Calculated properties

When Ca₃LaY₃O₉ (space group R3) is calculated with r2SCAN+D3(BJ)-ATM (remark: doubtful: it includes the strain energy of another functional's geometry), the E_form is -3.51 eV atom⁻¹.
When tetragonal SiS₂ is calculated with r2SCAN meta-GGA, the cell length a is 5.543 Å, the unit cell dimension c is 8.697 Å, the volumetric mass density is 2.292 g/cc, the average nearest-neighbour interatomic distance is 2.136 Å and the S–neighbour distance averaged over the 2 closest atoms is 2.136 Å. When it is measured, a = 5.42, c = 8.718 Å (X-ray diffraction). When SiS2 (orthorhombic, Ibam) is measured, the density is 2.04 g/cm³.
When Cd3HgMn2Te6 (space group P3m1) (on the lattice of Cd3HgZn2Te6) is calculated with HSE06 hybrid DFT, the average nearest-neighbour interatomic distance is 2.770 Å and the mean distance between the manganese site and the 4 closest atoms is 2.748 Å.
When TaHf₂AlB₈ (space group P6/mmm) is calculated with PET-OMAD-S (machine-learned potential), the stiffness matrix element C44 is 51.00 GPa, the Poisson's ratio νH in the Hill approximation is 0.274, the vL (polycrystal) is 6.315 km/s, the polycrystalline shear wave velocity is 3.526 km/s and the θD from the mean sound velocity is 557.2 K.